Experiment gives FeNi (alloy, Fm-3m) an ordered moment of 2.6 μB (for Fe, neutron diffuse scattering). Calculations on L10 FeNi with WC yield a DOS within ~0.2 eV of EF of 0.640 states/eV per atom, an average vF of 4.554 10⁵ m/s, a spin polarization ratio near the Fermi energy of -25.76 % and a highest spin magnetic moment among all atomic sites of 2.535 Bohr magnetons.
Calculations on InB₃Sb₄ [#25] with r²SCAN yield a DOS within ~0.4 eV of EF of 0.139 states/eV per atom.